formula & space group & system & lab value & method & remark & result \\
\hline
S5SeSr6 & C2/m, monoclinic & - & - & DFT-LDA & - & calculated E_g 2.26 eV \\
YBaCuFeO5 & P4mm & -1% uniaxial strain along [001] & - & r²SCAN & not the ground state & mean transverse normal strain 0.157 % \\
NaCl-type AsIn & - & +1% biaxial strain in the (001) plane & unstrained AsIn (phase not stated): band gap 0.36 eV (typical value) & AM05 & - & calculated E_g 0.00 eV \\
NiAs-type ScTe & P6_3/mmc, hexagonal & +2% biaxial strain in the (11-20) plane, other dimensions held & - & MACE-MPA-0 (machine-learned potential) & - & strain energy 8.975 meV atom⁻¹; direction-averaged in-plane stress σ_ip (positive for tension) 2.594 GPa \\
CsKLi2Te4Zr & P2, monoclinic & - & - & GGA-PBEsol & - & volume 35.1 Å3/atom \\
CuRh & P4/nmm, tetragonal & - & - & r²SCAN & - & lattice parameter a 2.687 Å; lattice constant c 7.074 Å; ρ 10.83 g/cm³; mean distance to the closest neighbouring atom 2.561 Å \\
Pt3Cd & Pm-3m & - & - & HISS & doubtful: differences from other cells or methods may come from unequal k-meshes, smearings or other settings & min. optical phonon freq. at Γ (imag. as negative) 118.4 cm⁻¹ \\
TiCu2 & Cmcm & - & - & TM & - & mean density of states in a window of roughly ±0.4 eV centred on E_F 0.576 states/eV per atom \\
ReB2-type B2Ru & P6_3/mmc, hexagonal & - & B2Ru (Pmmn): volume 8.97 Å³/atom (diffraction) & PET-MAD-S 1.6 (machine-learned potential) & - & volume 8.9 Å3/atom \\
CuSSeY & Cmm2, orthorhombic & - & - & GGA-PBEsol & doubtful & ε(0) 21.6 \\
BaMgO2 & P4/nmm, tetragonal & - & - & GGA-PBEsol & without LO-TO splitting & maximum zone-center phonon frequency (no LO-TO splitting) 548 cm⁻¹ \\
As3Cs2Mg4Na2Sb & I4mm, tetragonal & - & - & PET-MAD-S 1.6 (machine-learned potential) & - & E_form -0.76 eV per atom \\
Mg2O3Zn & I4/mmm, tetragonal & - & - & PET-OMat-S+D3(BJ) (machine-learned potential) & - & volume 9.6 Å3/atom \\
Au4Li & I4/mmm, tetragonal & - & - & PET-OMat-S (machine-learned potential) & - & arithmetic mean of the Voigt and Reuss shear moduli 17.04 GPa; polycrystalline Young's modulus (Hill) 48.04 GPa; elastic stiffness c11 134.3 GPa; elastic stiffness c12 77.17 GPa; elastic stiffness c13 84.25 GPa; elastic stiffness c33 83.72 GPa \\
famatinite-type AsCu3Se4 & - & - & - & OFR2 & - & volume 21.1 Å3/atom \\
CuInZn & F-43m, cubic & on the lattice of PtZnIn & - & SG4 & - & calculated E_g 0.00 eV \\